{"compound": "In5Ga2PSb6", "space_group": "Cm", "system": "neutral Ga vacancy defect (v_{Ga}) (site 1 of 2), 42-atom supercell", "method": "BEEF-vdW", "largest spin moment on one atom [μB]": 0.101}
{"compound": "NiF2", "space_group": "Cmmm", "observed": "NiF2 (rutile, P42/mnm): ordered moment 2 μB (for Ni)", "method": "PBEsol+U", "largest spin moment on one atom [μB]": 1.759}
{"compound": "HoVO4", "space_group": "I41/amd", "method": "v2-sregTM", "largest spin moment on one atom [μB]": 3.915}
{"compound": "CuFeI4", "space_group": "C2", "method": "PBEsol", "largest spin moment on one atom [μB]": 3.438}
{"compound": "NiO", "space_group": "R-3m", "observed": "ordered moment 2 μB (rhombohedral, for Ni, neutron diffraction)", "method": "r2SCAN", "largest spin moment on one atom [μB]": 1.556}
{"compound": "NiWO4", "space_group": "C2/m", "observed": "NiWO4 (P2/c): ordered moment 2.25 μB (single crystal, for Ni, single-crystal neutron diffraction)", "method": "TASK", "largest spin moment on one atom [μB]": 1.705}
{"compound": "Rb3IrO4", "space_group": "I4/mmm", "system": "substitutional Pt on the Ir site (Pt_{Ir}), 1 of 4 replaced", "method": "vdW-DF2", "largest spin moment on one atom [μB]": 1.015}
{"compound": "MnI2O6", "space_group": "P2_1", "observed": "ordered moment 4.26 μB (for Mn, 1.6 K, neutron powder diffraction)", "method": "LDA", "remark": "not the ground state", "largest spin moment on one atom [μB]": 4.377}
{"compound": "Ba2UMnO6", "space_group": "Fm-3m", "method": "optB88-vdW+U", "largest spin moment on one atom [μB]": 4.140}
{"compound": "MnAg3S4", "space_group": "I-42m", "system": "(1 0 0) facet, 5.6 Å thick layer", "method": "r2SCAN", "largest spin moment on one atom [μB]": 2.602}
{"compound": "LiIrF6", "space_group": "R-3", "method": "HSE06", "largest spin moment on one atom [μB]": 1.390}
{"compound": "CoAg2Cu", "space_group": "Pmm2", "system": "substitutional Mn on the Cu site (Mn_{Cu}), with 25% manganese", "method": "r2SCAN", "largest spin moment on one atom [μB]": 4.121}
{"compound": "Sc5Cu5O13", "space_group": "P1", "method": "r2SCAN", "largest spin moment on one atom [μB]": 0.595}
{"compound": "NdH2O2Cl", "space_group": "P2_1/m", "system": "(0 1 0) facet, 5.7 Å thick layer", "method": "PBEsol", "largest spin moment on one atom [μB]": 2.924}
{"compound": "RbKAuSb", "space_group": "P2_1/m", "system": "neutral Rb vacancy defect (v_{Rb}), 32-atom supercell", "method": "r2SCAN", "remark": "doubtful: the result may have an error that comes from the set-up or the analysis", "largest spin moment on one atom [μB]": 0.076}
{"compound": "MgTa2O6", "space_group": "P4_2/mnm", "system": "substitutional Mn on the Mg site (Mn_{Mg}), 1 of 4 replaced", "method": "HSE06", "remark": "doubtful: differences from other cells or methods may come from unequal k-meshes, smearings or other settings", "largest spin moment on one atom [μB]": 4.371}